DFT results

Within DFT (PBEsol), O$_2$Si [I4/mmm, #139] (+1.5% biaxial strain in (001), no Poisson relaxation) is found to have a calculated energy band gap of 5.41 eV. Measurements on unstrained O2Si (phase not stated) find a band gap of 9.0 eV (indirect).
Bi$_2$Sb$_4$Te$_9$ [P$\bar{3}$m1, #164] ((0001)-plane biaxial strain: -4.5%) was studied in hybrid DFT (HSE06), where its calculated energy band gap equals 0.25 eV.
MgGeN2 [R3m] (-0.8% biaxial strain in the (0001) plane) was studied in PBE0@PBE, where its calculated energy band gap equals 2.25 eV. In the lab, MgGeN2 (Pna21) shows a band gap of 4.28 eV (film, optical transmittance).
Within DFT (PBE), RuCuAl [F-43m] (+3% biaxial strain in the (111) plane) is found to have a calculated energy band gap of 0.00 eV.
GeN$_8$Si$_5$ [Pm, #6] (-3% biaxial strain in (010), no Poisson relaxation) was studied in DFT (r2SCAN), where its calculated energy band gap equals 4.61 eV.
Within DFT (r2SCAN), LiNbOS [Pmm2, #25] (-2.4% strain along [100], no Poisson relaxation) is found to have a calculated energy band gap of 0.00 eV.
CdIn$_2$Se$_2$Te$_2$ [C2, #5] was studied in HSE06@PBE, where its calculated energy band gap equals 1.30 eV.
Within HSE06@PBE, a two-dimensional structure of zirconium sulfide (ZrS$_2$) (ε$_{biax}$ = +1% in plane) is found to have a calculated energy band gap of 2.33 eV.